First-principles data

Calculations on Li2MgZnH6 in R3 (at 12 GPa) with hybrid DFT (HSE06) yield an atomic volume of 7.3 Å^3/atom.

With optB88-vdW, we obtain for Ti$_{4}$GaSn in P$\bar{6}$m2 an atomic volume of 17.4 Å^3/atom.

With hybrid DFT (HSE06), we obtain for Cu$_{2}$In in C2/c an atomic volume of 15.3 Å^3/atom.

Calculations on AuAl in Pm$\bar{3}$m with DFT (LDA) yield an atomic volume of 15.7 Å^3/atom.

Calculations on MoCo$_{3}$ in I4/mmm with PET-OMat-S (machine-learned potential) yield an atomic volume of 11.6 Å^3/atom. When MoCo3 (P63/mmc) is measured, the volume is 11.69 Å³/atom (diffraction).

With hybrid DFT (HSE06), we obtain for BeZnGe2Sb4 in I-4 an atomic volume of 26.9 Å^3/atom.

Calculations on Bi$_{2}$O$_{3}$ in R$\bar{3}$c with PBEsol+D3 yield an atomic volume of 15.8 Å^3/atom. Measurements on Bi2O3 (P-421c) find a volume of 16.91 Å³/atom (diffraction).

With DFT (PBEsol), we obtain for Sr$_{5}$CaAs$_{4}$P$_{2}$ in Amm2 an atomic volume of 28.3 Å^3/atom.